DFT results

orthorhombic Ca2In6SiGe (space group Amm2, orthorhombic); r²SCAN; D(E) averaged from about 0.2 eV below to about 0.2 eV above EF 0.307 states/eV per atom
orthorhombic CaFeOS (space group Cmc21, orthorhombic); r²SCAN; enthalpy of formation -1.92 eV per atom
monoclinic Mg8Pt4Pd2LiZn (space group P2/m, monoclinic); r²SCAN; enthalpy of formation -0.72 eV per atom
tetragonal Cs2TlCl5 (space group I4mm, tetragonal), uniaxial strain ∥ [110]: +0.75%; r²SCAN0; theoretical energy gap 4.49 eV
triclinic AgFe2GaTe4 (space group P1, triclinic); PBEsol (remark: not the ground state); enthalpy of formation 0.11 eV per atom
NbCu2 (space group Immm); PBEsol (remark: doubtful); D(E) averaged from about 0.2 eV below to about 0.2 eV above EF 0.546 states/eV per atom; average electron speed at the Fermi level 3.972 10⁵ m/s
baddeleyite TiO2; r²SCAN; enthalpy of formation -3.33 eV per atom [measured: TiO2 (phase not stated): formation enthalpy = -939.7 kJ/mol (298.15 K)]
D019 Ti3In (space group P63/mmc), +1% uniaxial strain along [1-100], other dimensions held; PBEsol; D(E) averaged from about 0.2 eV below to about 0.2 eV above EF 0.997 states/eV per atom; total energy per atom referenced to zero strain 0.268 meV per atom; applied uniaxial stress (σ > 0 for tension) 1.789 GPa
cubic CdSnBi2 (space group Fm-3m, cubic); PBEsol+D3(BJ); theoretical energy gap 0.00 eV
PtCu4Ni2 (space group P-1); SCAN+rVV10 (remark: doubtful: it includes the strain energy of another functional's geometry); enthalpy of formation -0.05 eV per atom
triclinic C36H30Te6 (space group P-1, triclinic); HSE06+D3; atomic volume 12.6 Å^3/atom
cubic PdAl2 (space group Fm-3m, cubic), under biaxial strain of -1.5% in the (110) plane; HSE06; theoretical energy gap 0.00 eV
monoclinic Tl2Al2Se3Te (space group Pm, monoclinic); rev-vdW-DF2; atomic volume 29.4 Å^3/atom
trigonal Ba3La6CoCu2 (space group P-31c, trigonal); MACE-MPA-0 (machine-learned potential); enthalpy of formation 0.01 eV per atom
NbRuCo2 (space group Amm2); PBEsol; atomic volume 12.5 Å^3/atom
trigonal Ga2Al4N5As (space group P3m1, trigonal); LDA; D(E) averaged from about 0.4 eV below to about 0.4 eV above EF 0.163 states/eV per atom
trigonal W2Mo2CrN5 (space group P3m1, trigonal), at 15 GPa; r²SCAN+rVV10; theoretical energy gap 0.00 eV
monoclinic V3SnO8 (space group P2, monoclinic), under biaxial strain of +2.25% in the (100) plane; MGGAC; magnetization M 0.25 μ_B/atom
rhombohedral VMoF6 (space group R-3, rhombohedral); HSE12s; largest local spin magnetic moment μ_spin 2.630 Bohr magnetons
rhombohedral graphite (C), at 2 GPa; GFN1-xTB (tight binding); atomic volume 8.1 Å^3/atom [measured: C (R-3m) at ambient pressure: volume = 8.74 Å³/atom (diffraction)]
tetragonal Co2FeNi3 (space group P4/mmm, tetragonal); MEAM (force field); bulk modulus 196 GPa
YSc2AlN4 (space group C2/m); r²SCAN; atomic volume 11.6 Å^3/atom
tetragonal HfPdAg (space group I4mm, tetragonal), uniaxial strain ∥ [110]: -1%; CHGNet 0.3.0 (machine-learned potential); atomic volume 18.0 Å^3/atom
monoclinic Pt2Cu3Au3 (space group Pm, monoclinic), Pm configuration, 33% heteroatomic pairs; SevenNet-0 (machine-learned potential); total energy with respect to the P2/m configuration with 67% unlike-atom pairs 60.55 meV per atom